Simulation summary

## AgInMgSe3 [Cm]
r²SCAN results
remark: doubtful
hole mass (harmonic mean over directions): 0.867 m_e

## AgBMgRh2 [P4/mmm]
HSE06 results
density of states within about 0.2 eV of the Fermi level: 0.099 states/eV per atom

## Ag4LaY [F-43m]
HSE06 results
bulk modulus: 65 GPa

## HfZrRu2Sb2 [P-4m2]
optB88-vdW results
elastic constant C33: 206.2 GPa
elastic constant C44: 35.15 GPa
Poisson's ratio (Hill average): 0.362
longitudinal speed of sound in a polycrystal: 4.559 km/s
transverse speed of sound in a polycrystal: 2.120 km/s
elastic Debye temperature: 256.2 K

## Ag3TiRh4 [P4/mmm]
PET-OMAD-S (machine-learned potential) results
lowest optical phonon at the zone centre (negative if imaginary): 97.94 cm⁻¹

## Ca2PdSn3 [Cm]
r²SCAN results
formation energy: -0.66 eV per atom

## CdCu2S2SiTe2 [C2], uniaxial ε_[001] = +2%, ε⊥ = 0
BEEF-vdW results
calculated smallest direct gap: 0.466 eV

## MnN2Sn [I-42d]
PBEsol+SOC results
remark: not the ground state
calculated band gap: 0.00 eV

## Cd2SSeTeZn [C2]
PBEsol results
longitudinal speed of sound in a polycrystal: 3.800 km/s
transverse speed of sound in a polycrystal: 1.847 km/s
elastic Debye temperature: 206.5 K

## CCoN2 [P63/mmc], -3% biaxial strain parallel to (0001), zero out-of-plane strain
PBEsol+DMFT results
calculated band gap: 0.00 eV

## Ca3N2OZn [P4/mmm]
WC results
volume: 15.0 Å³ per atom

## La4O12Ti3 [R-3], +2.4% biaxial strain parallel to (11-20), zero out-of-plane strain
PBEsol results
calculated band gap: 2.99 eV
measured: unstrained La4O12Ti3 (R-3): band gap 3.95 eV (powder, diffuse reflectance onset)

## BeTe2Zn [P-4m2], ε_[110] = -1.6%, uniaxial
PBEsol results
lowest optical phonon at the zone centre (negative if imaginary): 73.11 cm⁻¹
mean electronic relative permittivity: 8.247
mean lattice thermal conductivity at 300 K: 21.02 W/(m K)
lattice thermal conductivity across the c axis at 300 K: 22.07 W/(m K)
lattice thermal conductivity along the c axis at 300 K: 18.91 W/(m K)
mean lattice thermal conductivity at 300 K with a single isotope of each element: 22.84 W/(m K)

## Ba2PtZn [Amm2]
HSE06 results
remark: without LO-TO splitting
highest zone-center phonon: 164 cm⁻¹

## CsErS2 [R-3m], +2.4% biaxial strain parallel to (0001), zero out-of-plane strain
LDA+U results
magnetic moment: 0.75 μB per atom

## GaRh6Sn4Zn [P6/mmm], constrained to the Co6ZnGaSn4 lattice
MACE-MPA-0 (machine-learned potential) results
remark: without LO-TO splitting
highest zone-center phonon: 375 cm⁻¹